## Ti3GaAl2 in P-3m1, (10-10) surface
DFT (r2SCAN) results
surface energy: 1.47 J/m²

## tetragonal SiS2 in I-42d
hybrid DFT (HSE06) results
mean atomic volume: 22.6 A^3/atom
experiment: volume 21.34 Å³/atom (diffraction)

## Cu$_{2}$MoHf$_{3}$ in Cmmm
DFT (r2SCAN) results
ΔE$_{f}$: -0.12 eV/atom

## Ba2BiGa11O20 in Cm, (010) surface
DFT (r2SCAN) results
surface energy: 1.37 J/m²

## BiAgTe$_{2}$ in R$\bar{3}$m
r2SCAN+rVV10 results
mean atomic volume: 29.1 A^3/atom
experiment: BiAgTe2 (P-3m1): volume 29.89 Å³/atom (diffraction)

## Tl$_{2}$Hg$_{6}$Te in Fmmm
DFT (r2SCAN) results
modulus of rigidity: 4 GPa
elastic modulus: 12 GPa

## MoTeSe in P-3m1
r2SCAN+D4 results
ρ$_{calc}$: 7.20 g cm⁻³
energy relative to competing phases: 29 meV atom⁻¹

## BiSb$_{7}$Te$_{12}$ in C2/m
the single-layer tool (HSE06, on r2SCAN+rVV10's structure) results
HSE06 band gap of the free-standing monolayer: 1.12 eV

## C14 Laves phase Au$_{2}$K, (10$\bar{1}$2) slab
DFT (r2SCAN) results
work function Φ: 2.32 eV

## HgLa$_{2}$O$_{4}$ in C2/m
DFT (r2SCAN) results
r2SCAN electronic dielectric constant: 4.34

## Bi$_{3}$ScBa$_{3}$ in Cmce, Be$_{\mathrm{Sc}}$
the study of a defect (r2SCAN+rVV10, along one configuration coordinate) results
FWHM of the defect emission band at room temperature: 0.27 eV
HR factor of the defect: 16.0

## Mg$_{5}$Y$_{2}$Ca in Cmmm
DFT (r2SCAN) results
average vacancy-set energy: 1.29 eV

## GaAgSeS in Cc
r2SCAN+rVV10 results
energy of the next band above the CBM at the same k-point, relative to the CBM: 1.58 eV
minimum splitting between the top two valence bands near the VBM: 0.24 eV
hole effective mass in the lightest direction: 0.31 m₀
largest principal effective mass of holes: 1.59 m₀
energy separation between the VBM and the opposite-spin valence band edge: 0.00 eV
splitting between the top two valence bands at the VBM: 0.31 eV

## Ti2VMo2 in R-3m, (11-20) surface
DFT (r2SCAN) results
remark: on (11−20), next to Ti
H$_{2}$O dissociation barrier relative to the adsorbed molecule at the r2SCAN level: 0.11 eV
r2SCAN transition-state energy for H$_{2}$O dissociation: -0.863 eV

## Ba$_{16}$AsO$_{15}$ in Im$\bar{3}$m
r2SCAN0 results
mean atomic volume: 22.1 A^3/atom

## PbLa$_{2}$HO in I$\bar{4}$m2
r2SCAN+rVV10 results
mean atomic volume: 21.9 A^3/atom

## HfSr$_{24}$Ge$_{7}$O$_{40}$ in Imm2
r2SCANh results
bandgap calculated with spin–orbit coupling (SOC): 4.29 eV
ρ$_{calc}$: 5.31 g cm⁻³
energy relative to competing phases: 52 meV atom⁻¹

## TeSe in P1, H$_{\mathrm{i}}$
the study of a defect (r2SCAN+rVV10, against HSE06's band edges) results
mid-gap defect formation energy in the most favourable chemical-potential limit: 1.43 eV

## Al$_{2}$Cu$_{4}$Ti$_{3}$ in P$\bar{3}$m1, (01$\bar{1}$2) slab
DFT (r2SCAN) results
work function Φ: 4.17 eV

## Mg2CdZnO4 in I-42m
DD-RSH-CAM with spin-orbit coupling results
theoretical E$_{gap}$: 4.58 eV

## VNa$_{2}$F$_{5}$ in P2$_{1}$/c
r2SCAN+rVV10 results
ΔE$_{f}$: -3.21 eV/atom

## Zn$_{3}$Cu$_{2}$Ca in P6/mmm, (10$\bar{1}$0) slab
RPBE results
remark: relaxed again to a volume 10% larger than its try's
H adsorption energy (RPBE): -0.32 eV
RPBE adsorption energy of OH: -1.58 eV
ΔE(*H) − ΔE(*OH) (GGA-RPBE): 1.25 eV

## ZnO
r2SCAN+rVV10 results
mean atomic volume: 11.8 A^3/atom
experiment: volume 11.90 Å³/atom (293 K, diffraction)

## BaAlH5 in Pmn21
DFT (r2SCAN) results
modulus of rigidity: 17 GPa
elastic modulus: 41 GPa